First-principles data

According to r2SCAN+rVV10, monoclinic PrRbSe₄ in C2 has an E_f of -1.34 eV atom⁻¹.
According to DFT-PBEsol, Ta3V3C in Fd-3m has an E_f of -0.32 eV atom⁻¹.
When GeS (Pnma) is measured, the formation enthalpy is -69 kJ/mol (298 K). According to r2SCAN+D4, GeS in R3m has an E_f of -0.21 eV atom⁻¹.
According to DFT-r2SCAN, tetragonal CdSb₂ in I4₁22 has an E_f of -0.06 eV atom⁻¹.
As measured, CuCl2 (C2/m) has a formation enthalpy of -220.1 kJ/mol (298 K). According to r2SCAN+rVV10, orthorhombic cupric chloride in Pbam has an E_f of -0.79 eV atom⁻¹.
At the r2SCAN+U+rVV10 level, 3R-copper scandium oxide shows an E_f of -2.67 eV atom⁻¹.
At the DFT-r2SCAN level, rhombohedral Ga₂MoN₄ in R3̄ shows an E_f of -0.41 eV atom⁻¹.
At the r2SCAN+rVV10 level, hexagonal CdHgK₂Sb₂ in P6̄m2 shows an E_f of -0.47 eV atom⁻¹.
According to DFT-r2SCAN, monoclinic Ag₂Ge₂SSb₂Se₅ in Pc has an E_f of -0.22 eV atom⁻¹.
According to DFT-r2SCAN, tetragonal LaPt₆Ti in P4/mmm has an E_f of -0.89 eV atom⁻¹.
At the DFT-r2SCAN level, rhombohedral BiMgO₃ in R3 shows an E_f of -1.78 eV atom⁻¹.
As measured, Bi3Se4 (R-3m) has a formation enthalpy of -204.5 kJ/mol (powder, 298 K, EMF of concentration cells). At the r2SCAN+D4 level, Bi3Se4 in R-3m shows an E_f of -0.34 eV atom⁻¹.